First-principles data

According to HSE, Ga3AlNAs3 in Pmm2, No. 25 has a calculated minimum vertical band gap of 0.630 eV.

According to evGW@r²SCAN, BaHfSb2O8 in C2/m, No. 12 has a calculated minimum vertical band gap of 5.770 eV.

At the DD-RSH-CAM level, TlVF6 in R-3m shows a calculated minimum vertical band gap of 5.373 eV.

At the r²SCANh+SOC level, LaAu5F8 in I-4m2, No. 119 (cell parameters taken from LaAg5F8) shows a calculated minimum vertical band gap of 1.465 eV.

At the rSCAN level, Ba2ScAuO6 in Fm-3m shows a calculated minimum vertical band gap of 1.648 eV.

According to HSE, Si2C3 in C2/m, No. 12 has a calculated minimum vertical band gap of 2.460 eV.

According to GW (G0W0@r²SCAN), MgTiO3 in C2/m has a calculated minimum vertical band gap of 6.565 eV. As measured, MgTiO3 (geikielite, R-3) has a band gap of 3.7 eV.

At the HSE level, AgGaGeSe4 in I-4 shows a calculated minimum vertical band gap of 2.250 eV, a harmonic mean of the directional hole effective masses of 1.117 m_e, a shear modulus (VRH average) of 18.70 GPa, a VRH Young's modulus of 47.03 GPa, a stiffness matrix element C11 of 48.12 GPa and a stiffness matrix element C12 of 17.89 GPa. In the lab, Ag0.5Ga0.5Ge0.5Se2 (alloy, I-42d) shows a band gap of 1.86 eV.

According to WC, NaBC in P63/mmc has a calculated minimum vertical band gap of 0.830 eV.

At the CAM-B3LYP level, BaTa2As2O11 in R-3m (+2.4% biaxial strain in the (11-20) plane) shows a calculated minimum vertical band gap of 7.496 eV.

According to HSE, Pb3Sn2Se2Te3 in R3m has a calculated minimum vertical band gap of 0.486 eV.

At the GGA-PBEsol level, La4N2S3 in C2/c, No. 15 (-3% axial strain in the [010] direction) shows a calculated minimum vertical band gap of 1.763 eV.